Simulation summary

europium palladium germanide (EuPd2Ge2) (#129), at 12 GPa by DFT (PBE) -> average volume per atom 17.7 Å3/atom
Na6NBi (#187) by PET-MAD-S 1.6 (machine-learned potential) -> average volume per atom 23.8 Å3/atom
RhCo3 (P-6m2) by CHGNet 0.3.0 (machine-learned potential) -> average volume per atom 12.0 Å3/atom
ZnO (zinc oxide), +1% uniaxial strain along [11-20] by PET-MAD-S 1.6 (machine-learned potential) -> average volume per atom 11.8 Å3/atom [experiment: unstrained ZnO (P63mc): volume 11.90 Å³/atom (298 K, diffraction)]
CdHg2Zn3O6 (Cm), +1.5% biaxial strain in the (100) plane by DFT (PBEsol) -> average volume per atom 14.3 Å3/atom
Fe-Mn-Ni compound Fe2MnNi (#123) by DFT (PBEsol) (remark: doubtful) -> average volume per atom 10.5 Å3/atom
Li3VO4 (Pmn21) by DFT (PBEsol) -> average volume per atom 10.5 Å3/atom [experiment: volume 10.65 Å³/atom (diffraction)]
Be-Mn compound Be2Mn (#194) by PET-OMat-S (machine-learned potential) -> average volume per atom 8.4 Å3/atom
rubidium lanthanum manganese oxide (RbLaMnO3) (#44), at 2 GPa by PET-OMat-S (machine-learned potential) (remark: doubtful: it relaxed to a cell whose proportions differ from the given one's by over 8%) -> average volume per atom 16.4 Å3/atom
gallium aluminum oxide (Ga3AlO6) (#8) by GFN1-xTB (tight binding) -> average volume per atom 11.1 Å3/atom
K4CdP2 (R-3m) by revPBE+D3(BJ) -> average volume per atom 34.9 Å3/atom
Pb-Sn compound PbSn (#194) by WC -> average volume per atom 31.7 Å3/atom